DFT results

formula, symmetry, case, measured, method, remark, result
hexagonal NaAuTe, "P63mc, #186", -, NaAuTe (P63/mmc): volume = 25.54 Å³/atom (diffraction), PET-MAD-S 1.6 (machine-learned potential), doubtful, volume 27 Å³/atom
orthorhombic Mo6B3C, "Amm2, #38", under biaxial strain of -0.5% in the (001) plane, -, SevenNet-0 (machine-learned potential), -, "energy relative to the unstrained cell 0.648 meV/atom; mean in-plane stress, positive in tension -1.824 GPa"
orthorhombic Lu2S2Se, "Immm, #71", -, -, optB88-vdW, -, electron effective mass 0.38 m_e
monoclinic ordered Cd0.6Zn0.4Se0.8Te0.2, "Cm, #8", -, -, Stillinger-Weber (force field), -, volume 27 Å³/atom